Simulation summary

DFT-r2SCAN predicts that C15 Co2Sc has a total magnetic moment per atom of 0.70 μB per atom. DFT-r2SCAN gives NaSe2Ta (P6_3/mmc) a ΔH_f of -1.08 eV atom⁻¹. DFT-r2SCAN predicts that AlEuF6Li (F-43m) has a total magnetic moment per atom of 0.78 μB per atom. DFT-r2SCAN gives B2P2Si (P1) (spin-unpolarized) a mean atomic volume of 13.1 Å³ per atom. r2SCAN+U fit to orders gives trirutile-type nickel tantalate (transition: Curie) a paramagnetic Curie temperature θ_p by total-energy mapping of magnetic orders of -14 K. When NiTa2O6 (P42/mnm) is measured, the Curie-Weiss temperature is -32 K (from the magnetic susceptibility, on a powder). DFT-r2SCAN gives CaCl4Eu4F6 (I4/mmm) a mass density of 5.51 g/cm3, an energy above the lowest-energy combination of other phases of 7 meV per atom and a cohesive energy per atom of 5.06 eV atom⁻¹. DFT-HSE06 gives ludwigite-type AlBNi2O5 a lowering of the HSE06 energy gap when all spins are set parallel of 0.46 eV and a HSE06 band gap E_g for ferromagnetic ordering of 4.35 eV. G0W0@r2SCAN (with r2SCAN's spin-orbit coupling added) gives BaAlBO4 (P3c1) a minimum vertical band gap from one-shot GW with spin-orbit coupling of 7.27 eV and a calculated E_g,dir − E_g (G0W0+SOC) of 0.00 eV. r2SCAN+rVV10 predicts that C2Na2Pd (P-3m1) has a total magnetic moment per atom of 0.00 μB per atom. DFT-r2SCAN gives MoSi2-type Al2Os (spin-unpolarized) a K_0 of 206 GPa. DFT-r2SCAN gives magnesium hydride (Pmmm) a ΔH_f of -0.10 eV atom⁻¹. Measurements on MgH2 (P42/mnm) find a formation enthalpy of -75.31 kJ/mol, or -0.2602 eV/atom. rev-vdW-DF2 predicts that strontium fluoroiodide (P4/nmm) has a total magnetic moment per atom of 0.00 μB per atom.